DFT results

Al2B3N3P2 [R3m] / rev-vdW-DF2 / mean atomic volume 10.3 Å³ per atom
Rb2I3BrF2 [Cmcm], Amm2 order with 50% unlike pairs / SOGGA / electron band mass 0.38 m0
Al5 Co6 Nb1 [Cmmm] / r²SCAN (remark: doubtful) / mean atomic volume 12.0 Å³ per atom
Co7 Cr1 [P4/mmm] / MEAM (force field) / mean atomic volume 11.1 Å³ per atom
KAuTeSe2 [C2/c] / PBEsol+D3 (remark: doubtful: the gap is so narrow that the bands may be inverted) / electron band mass 0.22 m0
Ge1 Pd1 S4 [P2/m] / rev-vdW-DF2 / mean atomic volume 18.8 Å³ per atom
Mg1 S5 Se3 Zn7 [P3m1] / r²SCAN / computed direct gap Eg,dir 2.110 eV
gallium monoselenide (GaSe) [Pnnm] / GW (G₀W₀@r2SCAN) / computed band gap 1.88 eV [experiment: GaSe (P-6m2): band gap 1.99 eV (band-edge photoluminescence peak)]
Cd4S3Te [Pm] / PET-OMat-S (machine-learned potential) / Voigt–Reuss–Hill shear modulus 15.63 GPa / Young's modulus E in the Hill approximation 42.18 GPa / Hill-averaged Poisson ratio 0.350 / longitudinal acoustic velocity (polycrystalline average) 3.713 km/s / vt (polycrystal) 1.785 km/s / Debye temperature ΘD from the average sound velocity 195.6 K
Ca1 Ir1 Pb2 [Cmcm] / HSE06 / average DOS within approximately ±0.2 eV of the Fermi level 0.389 states/eV per atom
Ti2Co2Ag [P4/mbm], on the lattice of Hf2Co2Ag / PBEsol / average DOS within approximately ±0.2 eV of the Fermi level 1.011 states/eV per atom / Voigt–Reuss–Hill shear modulus 33.61 GPa / Young's modulus E in the Hill approximation 87.91 GPa / elastic constant C11 118.5 GPa / elastic constant C12 73.62 GPa / elastic constant C13 57.13 GPa
Cd5 Mg1 Te7 Zn1 [R3m] / PET-OMAD-S (machine-learned potential) / mean atomic volume 33.2 Å³ per atom
Ta5 Ti3 [Im3̄m], constrained to the Ta₅W₃ lattice / HSE06 / average DOS within approximately ±0.2 eV of the Fermi level 1.440 states/eV per atom
Bi1 H1 Rb1 Y1 [R3m] / r²SCAN / elastic constant C33 26.23 GPa / elastic constant C44 5.86 GPa / Hill-averaged Poisson ratio 0.329 / longitudinal acoustic velocity (polycrystalline average) 2.476 km/s / vt (polycrystal) 1.250 km/s / Debye temperature ΘD from the average sound velocity 124.6 K
Pb5 Sr1 Te6 [C2/m], biaxially strained by -1.5% in the (001) plane / r²SCAN / energy relative to the unstrained structure 2.977 meV per atom / mean biaxial stress (tension positive) -0.896 GPa
AuCl3 [P21/c], +3% shear strain between [001] and [010] / r2SCAN+D3(BJ) / strong optical absorption onset E_onset at 10 μm⁻¹ 1.877 eV / reflectance (589 nm) 28.08 % / RI at 589 nm 2.849 / optical constant k at λ = 589 nm 1.015 / RI at 193 nm 1.754 / optical constant k at λ = 193 nm 0.489
Co1 Ta1 [Pm3̄m] / HSE06 (remark: not the ground state) / average DOS within approximately ±0.2 eV of the Fermi level 0.203 states/eV per atom / spin polarisation near the Fermi level 25.38 % / maximum spin magnetic moment on a single atom 1.885 Bohr magnetons
F6 Fr2 Ni1 [Fm3̄m] / PBEsol (remark: without LO-TO splitting) / top zone-centre optical mode 622 cm-1
Ga1 Ni1 O6 Sc2 [R3], constrained to the Sc₂NiAlO₆ lattice / PBEsol / average DOS within approximately ±0.2 eV of the Fermi level 0.320 states/eV per atom / spin polarisation near the Fermi level 99.95 % / maximum spin magnetic moment on a single atom 0.724 Bohr magnetons
Pb4 Se5 Zn1 [R3̄m], constrained to the Pb₄CdSe₅ lattice / PBEsol (remark: doubtful: the gap is so narrow that the bands may be crossed or inverted) / computed band gap 0.12 eV
Ga6Al2P5Sb3 [R3m], +1.6% biaxial strain in the (11-20) plane, other dimensions held / r²SCAN / energy relative to the unstrained structure 6.042 meV per atom / mean biaxial stress (tension positive) 2.582 GPa
Cu16 Rh4 Ta3 Ti1 [P4̄3m], under 8 GPa / PBEsol / average DOS within approximately ±0.4 eV of the Fermi level 0.463 states/eV per atom
inverse Heusler Mn₂CoAl, +1.8% shear deformation between [110] and [001] / PBEsol (remark: doubtful) / mean NN distance 2.420 Å / minimum distance from Mn to its nearest neighbors 2.416 Å / longest center-to-vertex distance in the Mn coordination polyhedron 2.477 Å
Ni3 Sn1 [Fm3̄m], under 8 GPa / MACE-MPA-0 (machine-learned potential) / mean atomic volume 12.5 Å³ per atom [experiment: Ni3 Sn1 (Fm-3m) at ambient pressure: volume 13.37 Å³/atom (diffraction)]
As2 Mg1 Sn2 [Cmc2₁], +2% axial strain in the [100] direction / optB88-vdW / computed band gap 0.00 eV
Ge2 Mn1 Se1 Te2 [Immm] / HSE06 (remark: not the ground state) / total magnetic moment per atom 0.83 μB/atom
Cu4 Pd1 Sr1 [P6̄m2] / r²SCAN / unit-cell parameter a 5.234 Å / c 4.112 Å / ρ 7.628 g/cm^3 / mean NN distance 2.618 Å / minimum distance from Pd to its nearest neighbors 2.577 Å / longest center-to-vertex distance in the Pd coordination polyhedron 2.577 Å
Mo13 Ta1 Ti2 [P4/mmm] / PBEsol / elastic constant C44 81.37 GPa / Hill-averaged Poisson ratio 0.324 / longitudinal acoustic velocity (polycrystalline average) 6.150 km/s / vt (polycrystal) 3.137 km/s / Debye temperature ΘD from the average sound velocity 420.5 K
Co6 In2 Sb1 Sn1 [P6̄m2] / PBEsol / mean atomic volume 15.1 Å³ per atom
Fe1 La1 O6 Sn1 Sr1 [Pc] / CAM-B3LYP (remark: not the ground state) / maximum spin magnetic moment on a single atom 4.187 Bohr magnetons
AuPbBi [P3m1] / r²SCAN / heat of formation -0.04 eV per atom
Al1 N2 O1 Ta1 [P4mm], under 10 GPa / r²SCAN / elastic constant C33 109.1 GPa / elastic constant C44 25.97 GPa / Hill-averaged Poisson ratio 0.314 / longitudinal acoustic velocity (polycrystalline average) 5.621 km/s / vt (polycrystal) 2.927 km/s / Debye temperature ΘD from the average sound velocity 418.2 K